First-principles data

Within GGA-PBE, a MoPH(112̄0) slab (space group #187) (4.5 Å slab) is found to have a calculated E_gap of 0.00 eV. As measured, bulk Hf2SSe3 (alloy, P-3m1) has a band gap of 1.35 eV (300 K, optical absorption edge). A nanosheet of Hf₂SSe₃ (space group #12) (2-layer-thick film) was studied in r²SCAN, where its calculated E_gap equals 0.81 eV. Within HSEsol, a (100) surface slab of Ru₂GeSi (about 10 Å thick, with lead in place of the outermost germanium) is found to have a calculated E_gap of 0.00 eV. a SnGeO₄(110) slab (space group #109) (4.7 Å slab) was studied in HSE06@PBE, where its calculated E_gap equals 3.52 eV.